Compound, Space group, System, Method, Remark, Result, measured
Sr2HfRuO6, P4/mmm, "+3% biaxial strain in the (110) plane, other dimensions held", PBE, -, net magnetization 0.20 μB per atom, -
Ga3Al3NAs5, Pm, +1.2% [001] uniaxial strain, PET-MAD-S 1.6 (machine-learned potential), -, strain energy per atom 1.084 meV/atom; longitudinal stress in uniaxial tension (+) or compression (−) 1.455 GPa, -
InGa2AlO6, R3, -, MACE-MPA-0 (machine-learned potential), -, C44 73.67 GPa; Voigt-Reuss-Hill Poisson ratio ν_VRH 0.300; polycrystalline longitudinal sound velocity 7.002 km s⁻¹; transverse wave speed c_T in a polycrystalline solid 3.745 km s⁻¹; Debye characteristic temperature from elastic data 571.6 K, -
Pb2MnHgO4, P4/mmm, 5 GPa, HSE06, -, net magnetization 0.00 μB per atom, -
GeSi6, R3m, +1% (0001) biaxial strain, MACE-MPA-0 (machine-learned potential), -, atomic volume 21.1 Å³/atom, -
shandite-type Ni3In2S2, -, -, PBEsol, -, D(E) averaged from about 0.2 eV below to about 0.2 eV above E_F 0.504 states/eV per atom, -
LaBiAl2O6, R32, -, LDA, without LO-TO splitting, top zone-centre optical mode 758 cm⁻¹, -
Pb2RuSnO6, P4/mmm, -, MACE-MPA-0 (machine-learned potential), -, atomic volume 13.4 Å³/atom, -
KYInTaO6, P4mm, on the lattice of KYBiTaO6, LDA, -, m_e* 0.34 mₑ, -
NbZrSi2O8, I-4, -, PBE, -, formation energy -2.75 eV/atom, -
TaNbV2O10, Pm, -, PBEsol, -, hole conductivity effective mass (directional harmonic mean) 2.151 mₑ, -
Ga2PSb, P-4m2, -1.2% (001) biaxial strain, CHGNet 0.3.0+D3(BJ) (machine-learned potential), doubtful: it relaxed to a cell whose proportions differ from the given one's by over 8%, strain energy per atom 0.849 meV/atom; mean in-plane normal stress in the tension-positive convention -0.555 GPa, -
CuZr, Pm-3m, -0.8% uniaxial strain along [110], MACE-MPA-0 (machine-learned potential), -, strain energy per atom 0.282 meV/atom; longitudinal stress in uniaxial tension (+) or compression (−) -0.647 GPa, -
MnP-type FeP, -, "+4.5% equibiaxial strain in (001), other strain components zero", PET-OMat-S (machine-learned potential), -, strain energy per atom 58.03 meV/atom; mean in-plane normal stress in the tension-positive convention 16.21 GPa, -
K2AgI3, P-3m1, -, LDA, -, calculated minimum direct energy gap 2.404 eV, -
InTe, P63/mmc, -, PBE, -, formation energy -0.29 eV/atom, InTe (I4/mcm): formation enthalpy = -17.2 kcal/mol (298 K)
AlOCl, Pmmn, +1% [100] uniaxial strain, MACE-MPA-0+D3(BJ) (machine-learned potential), -, strain energy per atom 0.842 meV/atom; longitudinal stress in uniaxial tension (+) or compression (−) 1.728 GPa, -
Bi2Sb2Se3Te3, R3m, +2% (0001) biaxial strain, MACE-MPA-0+D3(BJ) (machine-learned potential), -, strain energy per atom 4.340 meV/atom; mean in-plane normal stress in the tension-positive convention 1.129 GPa, -
PtSSe, -, "2D slab, in-plane ε_xx = ε_yy = +2%", PBEsol, doubtful, EA 4.94 eV, -
AlInGa4As6, Cm, +1.2% (001) biaxial strain, MACE-MPA-0 (machine-learned potential), without LO-TO splitting, top zone-centre optical mode 321 cm⁻¹, -
GeCP2H5I3, Amm2, -, r2SCAN, doubtful, unit-cell parameter c 10.45 Å, -
Zr2Ga3Al3, I-4m2, -0.8% (001) biaxial strain, PBEsol, -, atomic volume 16.6 Å³/atom, -
La2Co3, Cmce, +0.8% [001] uniaxial strain, PBEsol, -, atomic volume 18.1 Å³/atom, unstrained La2Co3 (Cmce): volume = 19.59 Å³/atom (diffraction)
h-BN, P6_3/mmc, -0.75% [0001] uniaxial strain, rev-vdW-DF2, -, atomic volume 8.9 Å³/atom, unstrained BN (P63/mmc): volume = 9.04 Å³/atom (diffraction)